First-principles data

We ran HSEsol on zinc-blende gallium mononitride (No. 216) (under an applied pressure of 8 GPa) and found that its atomic volume is 10.7 A^3/atom. In the lab, GaN (P63mc) at ambient pressure shows a volume of 11.52 Å³/atom (diffraction).
When ZrGaIn2 (I4/mmm) is calculated with PET-OMAD-S (machine-learned potential), the atomic volume is 20.1 A^3/atom.